At the MS2 level, Pb5STe4 in R-3m (remark: doubtful) shows a mean electron mass of 0.13 m_e.
At the PBEsol level, AgAlPdZn in #216 shows a lowest optical phonon at the zone centre (negative if imaginary) of 118.2 cm⁻¹.
According to MACE-MPA-0 (machine-learned potential), LiZn2ScO4 in Aem2 has a bulk modulus of 103 GPa.
According to PBEsol, InN8ScY6 in #10 (uniaxial strain ∥ [100]: +0.8%) has a mean electron mass of 0.21 m_e.
At the BEEF-vdW level, Co5NbV4 in #123 shows a density of states within about 0.2 eV of the Fermi level of 1.262 states/eV per atom.
At the PBEsol+SOC level, CaZn7O12 in Im-3 shows a density of states within about 0.4 eV of the Fermi level of 0.838 states/eV per atom.
At the TPSS level, Hg2PdTi in #123 (remark: not the ground state; doubtful) shows a mean Fermi velocity of 3.332 10⁵ m/s.
At the PBEsol+DMFT level, Mo3O8W in #71 shows a largest lasting moment of a d shell in the paramagnet of 0.249 μB, a largest instantaneous moment of a d shell of 1.649 μB and a mass enhancement of the quasiparticles of 1.200.
According to HSE06, 3R-CuLaO2 ((11-20) in-plane biaxial strain of -3%) has a volume of 17 Å³/atom. In experiments on unstrained CuLaO2 (R-3m), the volume is 18.10 Å³/atom (diffraction).
At the PET-MAD-S 1.6 (machine-learned potential) level, C4SiTiW2 in #156 shows a lowest optical phonon at the zone centre (negative if imaginary) of 67.34 cm⁻¹.
According to r2SCAN, NiOSe in #198 has a volume of 13 Å³/atom.
According to PBEsol, Cr3Fe2O12 in #14 (remark: not the ground state) has a net moment of 0.6 μB/atom.
According to r2SCAN, SnPb4S2Te3 in I4mm has a density of 7.325 g/cm³, a mean distance to the nearest neighbour of 2.966 Å, a lattice constant a of 4.470 Å, a lattice constant c of 31.65 Å and a mean distance from the Pb site to its first shell of neighbours of 3.158 Å.
At the PBEsol+DMFT level, NbZn4 in #166 shows a calculated band gap of 0.0 eV.
At the PBEsol level, AsHf6P3Sc2 in #38 shows a density of states within about 0.4 eV of the Fermi level of 0.615 states/eV per atom.
At the PET-OMat-S+D3(BJ) (machine-learned potential) level, RbAuTeSe2 in C2/c (on the lattice of CsAuTeSe2) shows a shear modulus (Hill average) of 7.65 GPa, a Young's modulus (Hill average) of 19.08 GPa, a Poisson's ratio (Hill average) of 0.247, a longitudinal speed of sound in a polycrystal of 1.980 km/s, a transverse speed of sound in a polycrystal of 1.147 km/s and an elastic Debye temperature of 118.8 K.
According to MS-B86bl, MgSr in #221 has a calculated band gap of 0.0 eV.
At the PET-OMAD-S (machine-learned potential) level, Ge7Si3 in #119 shows a volume of 22 Å³/atom.
At the SCAN level, PtS7Sn3Te in #160 (uniaxial strain ∥ [0001]: +1%) shows a calculated band gap of 0.6 eV.
According to optB88-vdW, hexagonal cadmium telluride has a volume of 37 Å³/atom. Experimentally, CdTe (F-43m) has a volume of 34.01 Å³/atom (diffraction).
According to PBEsol, Ag6AuCu3 in #5 has a volume of 15 Å³/atom.
At the PBEsol level, ZnBi2 in P-3m1 (+3.6% shear strain between [1-100] and [0001]) (remark: doubtful: the cells may differ in a second way, such as a distortion that only some of them made, so their differences needn't come from the stated change) shows a density of states within about 0.2 eV of the Fermi level of 0.466 states/eV per atom.
According to HSE06, AlAs3Ga4Sb2 in #44 ((100) in-plane biaxial strain of +0.75%) has a calculated band gap of 0.9 eV.
According to r2SCAN, Ag6MgTa in #123 (at the lattice parameters of MgTaPd6) has a density of states within about 0.2 eV of the Fermi level of 0.558 states/eV per atom.
At the MACE-MPA-0 (machine-learned potential) level, LaO6Sr2Ta in #12 shows a shear modulus (Hill average) of 45.73 GPa, a Young's modulus (Hill average) of 121.9 GPa, a Poisson's ratio (Hill average) of 0.333, a longitudinal speed of sound in a polycrystal of 5.376 km/s, a transverse speed of sound in a polycrystal of 2.693 km/s and an elastic Debye temperature of 360.2 K.
At the PBEsol level, Lu3Pb7 in Cmmm shows a bulk modulus of 58 GPa.
According to r2SCAN, Pb2BiNbO6 in C2/m has a density of 8.962 g/cm³, a mean distance to the nearest neighbour of 2.130 Å, a lattice constant a of 10.10 Å, a lattice constant b of 5.888 Å, a lattice constant c of 6.134 Å and a β of the conventional cell of 124.3 °.
According to PBEsol, FeMn in #166 has an energy of formation of 0.0 eV/atom.
According to MS2, AgAuK2P2Rb2 in #6 ((010) in-plane biaxial strain of +1.5%) has a calculated smallest direct gap of 1.253 eV.
At the r²SCAN+D4 level, C8H12S4 in #2 (remark: doubtful) shows a hole mass (harmonic mean over directions) of 2.216 m_e.
At the PBEsol level, Co4Ir3Ni in #99 shows a net moment of 0.7 μB/atom.
At the WC level, MoPtTi2 in #123 shows a calculated band gap of 0.0 eV.